DFT results

At the PBE level, the neutral point defect V_O (site 2 of 3) in ordered Zr0.25Ti0.75O2 in C222, no. 21 (36 atoms per supercell) shows a mean radial shift ⟨Δr⟩ of the defect's first neighbours (negative if inward) of 0.250 Å and a max. displacement of host atoms of 0.291 Å. At the PBE level, the point defect La_Y in B2 YCu (La doping level: 12.5%) shows a N(E) within ~0.4 eV of E_F of 0.749 states/eV per atom. According to r2SCAN, the B4 MgSe (11-20) surface (film thickness 6.3 Å) has an electron affinity (EA) of 2.93 eV. At the PBE+D3(BJ) level, BiSb3Te6 in Cm, no. 8 (remark: doubtful: the gap is so narrow that the bands may be crossed or inverted) shows a calculated energy gap of 0.02 eV. Measurements on BiSb3Te6 (alloy, R-3m) find a band gap of 0.17 eV (FTIR absorption edge). According to HSE06, As substituting for Te in a sheet of MoTe2 (12.5% As) has a calculated gap between the highest occupied and lowest unoccupied levels of 0.449 eV and a highest spin magnetic moment among all atomic sites of 0.259 μ_B. At the r2SCAN level, half-Heusler ZrCoSb in F-43m shows a m_e* of 1.66 mₑ. At the r2SCAN level, a (0001)-cut slab of Ge3N4 (~8 Å thick, outermost N replaced by P) shows a calculated lowest direct band-gap energy E_dir of 1.266 eV. At the PBEsol level, the (110) surface of zinc-blende ZnSe in F-43m (11.9 Å film) shows an avg. NN distance r_NN of 2.405 Å, a geometric slab thickness excluding atomic radii of 10.33 Å and a minimum interatomic distance of 2.381 Å. At the PBE level, the (10-10) surface of HfNbAlC in P-3m1 (11.1 Å film) shows a surface formation energy of 2.58 J m⁻². At the PBE level, the Al4P2AsSb (010) surface in Cm, no. 8 (film thickness 6.1 Å) shows an E_vac − E_VBM of 5.26 eV. At the LDA level, Sb substituting for S (site 3 of 8) in HgZnS2 in P3m1 (4.17% Sb) shows a calculated gap between the highest occupied and lowest unoccupied levels of 0.000 eV. According to PBE, the YScInN3 (11-20) surface in P3m1, no. 156 (film thickness 6.7 Å) has an E_vac − E_VBM of 3.81 eV. At the r2SCAN level, the (010) face of demicheleite-(I) (BiSI) (film thickness 8.4 Å) shows an avg. NN distance r_NN of 2.682 Å, a geometric slab thickness excluding atomic radii of 6.848 Å and a minimum interatomic distance of 2.524 Å. At the RPBE level, GeSiN2O in Cm, no. 8 shows a calculated maximum gap around the Fermi energy of 3.583 eV and a calculated gap between the highest occupied and lowest unoccupied levels of 3.583 eV. According to PET-OMat-S (machine-learned potential), ReRu in P-3m1, no. 164 has a V/N of 14.4 Å³/atom. At the r²SCAN+D4 level, the (11-20) surface of HgZnSeTe in P3m1 (4.3 Å film) (remark: doubtful: it includes the strain energy of another functional's geometry) shows a surface formation energy of 0.18 J m⁻².